Computed values

Task: estimate the HISS result for the (100) surface of Na4OI2 (space group I4/mmm) (4.6 Å film).
Answer: computed band-gap energy 3.9 eV

Q: What does HSE06 hybrid DFT give for a thin (100)-oriented layer of Sb1 Sc5 Se5 (approximately 12 Å thick, indexed in the ordered unit cell, with Al on the outermost Sc sites)?
A: The computed band-gap energy is 0.0 eV.

Task: estimate the HSE12s result for S2 Th1 (space group Fm3̄m).
Answer: computed band-gap energy 3.2 eV

Task: estimate the HSE06 hybrid DFT result for Fe5Ir (space group Cmmm).
Answer: computed band-gap energy 0.0 eV

Q: What does HSE06 hybrid DFT give for ordered In₀.₄Al₀.₆As (space group Cm)?
A: The computed band-gap energy is 1.7 eV.

Q: What does HSE06 hybrid DFT give for the (101) surface of scheelite GdNbO₄ (film 9.4 angstroms in thickness) (remark: doubtful: the cells may differ in a second way, such as a distortion that only some of them made, so their differences needn't come from the stated change)?
A: The computed band-gap energy is 5.1 eV.
In the lab, bulk GdNbO4 (monoclinic fergusonite, C2/c) shows a band gap of 4.93 eV (powder, UV-vis diffuse reflectance).

Task: estimate the r2SCAN+SOC result for Ba3 Ge2 Zn2 (space group Immm).
Answer: computed band-gap energy 0.0 eV

Q: What does HSE12 give for Ir1 Ni2 (space group I4/mmm)?
A: The computed band-gap energy is 0.0 eV.

Q: What does rev-vdW-DF2 give for SiBiTe3 (space group R-3)?
A: The computed band-gap energy is 0.8 eV.
In the lab, SiBiTe3 (R-3) shows a band gap of 0.25 eV (infrared absorption edge).

Task: estimate the r2SCAN meta-GGA result for the (112̄0) surface of double hexagonal close-packed FeH (film 3.9 angstroms in thickness).
Answer: computed band-gap energy 0.0 eV

Task: estimate the HISS result for the (110) surface of Fe4Pt (space group I4/m) (13.8 Å film).
Answer: computed band-gap energy 0.0 eV

Q: What does r2SCAN meta-GGA give for the (110) surface of TaMoN (space group P4/nmm) (4.3 Å film)?
A: The computed band-gap energy is 0.0 eV.